Calculated properties

Within PET-OMat-S (machine-learned potential), the (10-10) surface of PdNiSi (P-62m) (15.9 Å film) is found to have a surface energy per unit area of 1.7 J/m2.
Within DFT (PBE), a (100) slab of anduoite (ruthenium diarsenide) (13.6 Å slab) is found to have a surface energy per unit area of 1.9 J/m2.
Within DFT (LDA), GaAlPSb (R3m, no. 160) (remark: doubtful) is found to have a density of states within about 0.2 eV of the Fermi energy of 0.036 states/eV per atom.
Within DFT (PBEsol), Mg6SiSnGe (Imm2, no. 44) is found to have a volume of 23 Å3/atom.
Within PBEsol+D3, a freestanding sheet of BiSbSTe2 (R3m, no. 160) (1 ML) is found to have a theoretical E_g of 1.1 eV.
A (001)-oriented slab of W2Mo5 (film thickness ~10 Å, {411}-oriented with respect to the parent cubic axes) was studied in optB88-vdW, where its density of states within about 0.2 eV of the Fermi energy equals 0.888 states/eV per atom.
Within DFT (PBE), rhombohedral Bi (R-3m) is found to have a volume of 37 Å3/atom. In experiments on it, the volume is 35.38 Å³/atom (diffraction).
A neutral missing tungsten atom (next to 6 Te) in W3MoSe5Te3 (P3m1, no. 156) (cell size N_atoms = 36) was studied in rev-vdW-DF2, where its average nearest-neighbor outward relaxation at the defect site equals -0.082 Å and its maximum atomic displacement in the host lattice equals 0.103 Å.
Within hybrid DFT (HSE06), a neutral indium-on-selenium antisite in β-indium(II) selenide (cell size N_atoms = 32) is found to have a theoretical energy of the lowest unoccupied state relative to the highest occupied state of 0.000 eV and a largest on-site spin moment of 0.186 Bohr magnetons.
Within DFT (PBEsol), Cr2Te3 (R-3) is found to have a volume of 24 Å3/atom. As measured, Cr2Te3 (P-31c) has a volume of 24.27 Å³/atom (diffraction).
Within DFT (PBEsol), TiVSi4 (P2_1/m, no. 11) is found to have a density of states within about 0.4 eV of the Fermi energy of 0.486 states/eV per atom.
A silicon substitutional on aluminum in B2 ruthenium monoaluminide (Pm-3m, no. 221) (substituted fraction x = 1/16) was studied in DFT (LDA), where its unit-cell parameter a equals 2.953 Å, its mean dopant–neighbour distance over the 8 closest atoms equals 2.508 Å and its atomic volume change ΔΩ/Ω_0 equals -0.507 %.
Within PET-MAD-S 1.6 (machine-learned potential), Ca4Si6BC (R3, no. 146) is found to have an E_form of -0.3 eV atom⁻¹.
Within PBE+D3(BJ), a freestanding sheet of InGaTe2 (P6_3mc, no. 186) (2L) (remark: doubtful) is found to have an ionisation energy of 4.9 eV.
GePBr (C2) was studied in rev-vdW-DF2, where its unit-cell parameter a equals 7.678 Å, its length of lattice vector b equals 11.77 Å, its c equals 4.610 Å, its density ρ equals 3.661 g/cm3, its mean nearest-neighbour distance equals 2.376 Å and its average nearest-neighbor distance around Ge (CN = 2) equals 2.252 Å.
Within r2SCAN+rVV10, TaWS4 (Cm, no. 8) is found to have an E_form of -1.1 eV atom⁻¹.
A (10-10) slab of nickel monoaluminide (NiAl) (R-3m, no. 166) (7.1 Å slab) was studied in DFT (PBE), where its density of states within about 0.2 eV of the Fermi energy equals 0.550 states/eV per atom.
TaW2Si6 (Fmmm) was studied in DFT (LDA), where its density of states within about 0.2 eV of the Fermi energy equals 0.259 states/eV per atom.
A freestanding sheet of Mo2S3Se (Cm, no. 8) (2L) was studied in rev-vdW-DF2, where its electron band mass equals 0.56 mₑ.
Within DFT (PBEsol), a (100) slab of orthorhombic magnesium germanium nitride (Pna2_1, no. 33) (11.0 Å slab) is found to have a surface energy per unit area of 1.8 J/m2.
Within r2SCAN+D3(BJ)-ATM, a neutral missing tin atom in SnGeO4 (P2/c, no. 13) (cell size N_atoms = 24) is found to have a net spin magnetisation per cell of 4 Bohr magnetons and a largest on-site spin moment of 0.702 Bohr magnetons.
Within DFT (LDA), the (100) surface of Al2AsSb (P-4m2) (19.1 Å film) (remark: doubtful: it includes the strain energy of another functional's geometry) is found to have a surface energy per unit area of 0.8 J/m2.
Within DFT (PBEsol), Si substituting for P (site 5 of 5) in LiP5 (Pna21) (1 in 20) (remark: doubtful) is found to have a theoretical energy of the lowest unoccupied state relative to the highest occupied state of 0.000 eV.
Within PET-OMAD-S (machine-learned potential), SnPbSi4C5Ge (Cm) is found to have a θ_D^el of 511.3 K.